| crystal | symmetry | case | theory | remark | result | measured |
|---|---|---|---|---|---|---|
| InGa3P2Sb2 | C2 | - | SG4 | - | calculated Eg^dir 0.545 eV | - |
| Sr2TeH2 | #139 | on the lattice of Ca2TeH2 | DFT (r2SCAN) | - | calculated Eg^dir 2.111 eV | - |
| Sn4Se3S | Cm | - | r²SCANh | - | calculated Eg^dir 1.666 eV | Sn4Se3S (alloy, Pnma): band gap 0.99 eV (77 K) |
| Ga2Tl2Se3Te | #160 | +1.6% biaxial strain in the (0001) plane | HSE06+D3(BJ) | - | calculated Eg^dir 0.348 eV; strain energy per atom 3.822 meV/atom; mean in-plane stress σ∥ (positive = tensile) 1.343 GPa | - |
| cubic Mg2Si | - | +2.4% uniaxial strain along [001] | DFT (LDA) | doubtful: the gap is so narrow that the bands may be crossed or inverted | calculated Eg^dir 1.803 eV | unstrained Mg2Si (Fm-3m): smallest direct gap 2.17 eV (roughly, at 77 K, by reflectivity) |
| PbCsBr3 | #167 | +3% biaxial strain in the (0001) plane | evGW0@r²SCAN | - | calculated Eg^dir 3.337 eV | - |
| InAlS2 | Pnma | on the lattice of InAlSe2 | hybrid DFT (HSE06) | - | calculated Eg^dir 1.948 eV | - |
| rock-salt MgSe | - | - | hybrid DFT (HSE06) | - | calculated Eg^dir 3.569 eV | MgSe (zinc blende, F-43m): band gap 4.05 eV (300 K) |
| Fr2RhF5 | P4/mmm | -3% biaxial strain in the (001) plane | hybrid DFT (HSE06) | - | calculated Eg^dir 2.543 eV; maximum local spin moment 0.005 Bohr magnetons | - |
| MgP2O6 | #162 | - | EV93 | - | calculated Eg^dir 6.904 eV | - |
| 3R-GaCuO2 | - | +1% biaxial strain in the (10-10) plane | SCAN | - | calculated Eg^dir 2.046 eV | unstrained GaCuO2 (Pna21): band gap 1.47 eV (powder, diffuse reflectance absorption edge) |
| SnLa2PbO6 | #146 | - | B1WC | - | calculated Eg^dir 3.949 eV | - |
| Mg2GeO4 | Imma | - | GW (G₀W₀@PBEsol) | - | calculated Eg^dir 5.689 eV | Mg2GeO4 (spinel, Fd-3m): optical gap 5.1 eV (film, spectroscopic ellipsometry) |
| Cu2LiTlBr4 | #23 | - | HSEsol | - | calculated Eg^dir 3.644 eV; directional harmonic mean hole mass ⟨1/mh*⟩⁻¹ 1.097 mₑ; shear modulus (VRH average) 5.71 GPa; polycrystalline Young's modulus (Hill) 15.17 GPa; Poisson's ratio (Voigt–Reuss–Hill average) 0.330; polycrystalline longitudinal sound velocity 2.109 km/s | - |
| Ba2AlTaO6 | Fm-3m | at 15 GPa | hybrid DFT (HSE06) | - | calculated Eg^dir 4.893 eV | - |
| MgSrSe2 | #166 | +1.5% biaxial strain in the (0001) plane | DFT (LDA) | - | calculated Eg^dir 2.100 eV | - |
| LiNbO3-type MgTiO3 | R3c | -0.5% uniaxial strain along [0001] | DD-r²SCANH | - | calculated Eg^dir 5.785 eV | unstrained MgTiO3 (R-3): band gap 3.7 eV (298 K) |
| Zn3Mg3S2Se4 | #8 | -1% uniaxial strain along [010] | hybrid DFT (HSE06) | - | calculated Eg^dir 2.979 eV; strain energy per atom 0.492 meV/atom; uniaxial tensile stress (negative in compression) -0.669 GPa | - |
| GeSi4 | #74 | - | SCAN | - | calculated Eg^dir 0.705 eV | - |
| ZnGaInO4 | #160 | at 8 GPa | DFT (LDA) | - | calculated Eg^dir 1.449 eV | ZnGaInO4 (R-3m) at ambient pressure: band gap 3.5 eV (single crystal) |
| C2ClNO | P-1 | at 1.5 GPa | r²SCAN+D3(BJ) | - | calculated Eg^dir 3.453 eV | - |
| IrNaTe2 | #194 | - | DFT (r2SCAN) | - | calculated Eg^dir 0.953 eV | - |
| TaInO4 | #109 | - | hybrid DFT (HSE06) | - | calculated Eg^dir 4.363 eV | - |
| Y2CaGeO6 | #148 | - | hybrid DFT (HSE06) | - | calculated Eg^dir 6.360 eV | - |